Simulation summary

crystal & space group & system & observed & theory & remark & result \\
\hline
24R-SiC & R3m & +3.6% biaxial strain in the (0001) plane & unstrained SiC (24-layer polytype, R3m): volume = 10.37 Å³/atom (diffraction) & DFT (LDA) & - & mean atomic volume 10.9 Å3/atom \\
1T-SnSe2 & P-3m1 & -2.25% uniaxial strain along [1-100], other dimensions held & - & PET-OMat-S+D3(BJ) (machine-learned potential) & - & lowest ω$_{opt}$(Γ) (< 0 if imaginary) 120.0 cm^-1 \\
AgPbSc$_{4}$ & P-6m2 & - & - & DFT-PBEsol & - & DOS within ~0.2 eV of E$_{F}$ 1.271 states/eV per atom \\
HfS$_{3}$SeZr & P3m1 & - & - & DFT (LDA) & - & mean atomic volume 21.5 Å3/atom \\
Al$_{2}$CoRu & P4/mmm & - & - & DFT-r2SCAN & - & DOS within ~0.2 eV of E$_{F}$ 0.434 states/eV per atom; mean carrier speed at the Fermi energy 5.343 10⁵ m/s \\
Ga3TeSeS & - & 2D form, +0.75% in-plane biaxial strain & - & DFT-r2SCAN & - & computed band gap 2.03 eV \\
CdI2-type Te$_{2}$Ti & - & -2.4% biaxial strain in the (0001) plane & - & vdW-DF2 & - & DOS within ~0.2 eV of E$_{F}$ 0.520 states/eV per atom; mean carrier speed at the Fermi energy 2.880 10⁵ m/s; energy difference ΔE with respect to the unstrained lattice 9.084 meV/atom; mean in-plane stress (negative in compression) -1.933 GPa \\
GaInPSb & R3m & - & - & DFT-r2SCAN & - & elastic stiffness constant C$_{33}$ 122.6 GPa; elastic stiffness constant C$_{44}$ 29.08 GPa; Poisson's ratio (Voigt–Reuss–Hill average) 0.260; Vickers hardness (empirical model) 5.191 GPa; polycrystalline longitudinal sound velocity 4.540 km/s; transverse sound velocity v$_{t}$ of the polycrystalline aggregate 2.585 km/s \\
Al4P2BiSb & Pmm2 & - & - & PET-OMAD-S (machine-learned potential) & - & formation energy from the elements -0.21 eV per atom \\
Ge$_{3}$Si$_{2}$Sn & I-4m2 & - & - & DFT-PBEsol & without LO-TO splitting & highest phonon wavenumber at q = 0 (without LO–TO splitting) 383 cm^-1 \\
In2SbBi & P4mm & -1.2% biaxial strain in the (110) plane & - & DFT (LDA) & - & mean atomic volume 28.0 Å3/atom \\
Mg$_{6}$SeTe$_{7}$Zn$_{2}$ & Imm2 & -0.75% biaxial strain in the (001) plane & - & HSE06@PBE & - & computed band gap 1.11 eV \\